Simulation summary

cubic PbHfO3 in Pm-3m was studied in DFT-PBE, where its V/N equals 14.3 Å³ per atom. In the lab, PbHfO3 (Pbam) shows a volume of 14.10 Å³/atom (100 K, diffraction).

Within PET-OMat-S (machine-learned potential), hcp Al in P6_3/mmc, No. 194 ((0001) plane strained biaxially by -0.5%) is found to have a V/N of 16.4 Å³ per atom. When unstrained Al (Fm-3m) is measured, the volume is 16.41 Å³/atom (diffraction).

AlN in P6_3/mmc, No. 194 (starting from the NiAs-type structure) was studied in rev-vdW-DF2, where its V/N equals 8.6 Å³ per atom. Experimentally, AlN (P63mc) has a volume of 10.43 Å³/atom (diffraction).

Within PET-OMAD-S (machine-learned potential), Pd2PtCo3O6 in C2/m is found to have a V/N of 10.1 Å³ per atom.

ZrTi3Si2Ge2 in Pmm2, No. 25 was studied in DFT-PBEsol, where its V/N equals 15.8 Å³ per atom.

AgCuSn in I4/mmm, No. 139 (uniaxial strain ∥ [110]: +2%) was studied in DFT-PBE, where its V/N equals 19.2 Å³ per atom.

Within DFT (LDA), Ag3In2Sn in P4/mmm, No. 123 (uniaxial strain ∥ [100]: +1.5%) is found to have a V/N of 19.7 Å³ per atom.

Within GFN1-xTB (tight binding), SnSiGe2 in P3m1, No. 156 (P3m1 site ordering, fraction of unlike pairs = 17%) is found to have a V/N of 25.6 Å³ per atom.

Pt3GeSi in Cmcm, No. 63 ((001) plane strained biaxially by -1%) was studied in DFT-PBE, where its V/N equals 15.7 Å³ per atom.

Within RPBE, rutile NbO2 is found to have a V/N of 12.2 Å³ per atom. Experiment gives NbO2 (I41/a) a volume of 11.71 Å³/atom (diffraction).

Within CHGNet 0.3.0 (machine-learned potential), rock-salt KBr in Fm-3m is found to have a V/N of 38.0 Å³ per atom. Measurements on it find a volume of 35.69 Å³/atom (diffraction).

Cu3FeSi4 in R3, No. 146 (at 5 GPa) was studied in DFT-PBE, where its V/N equals 12.1 Å³ per atom.